Benchmark for FeWO4 (P2/c)

Volume: calculated: r²SCAN 12.29 Å³/atom; PBE 12.53 Å³/atom | lab: 11.26 Å³/atom (diffraction)
Bulk modulus: calculated: r²SCAN 135 GPa | lab: 136 GPa (powder, high-pressure XRD to 20 GPa)
Formation energy: calculated: PBE -1.732 eV/atom; r²SCAN -1.988 eV/atom | lab: -1155 kJ/mol, or -1.9951 eV/atom (formation enthalpy, 298 K)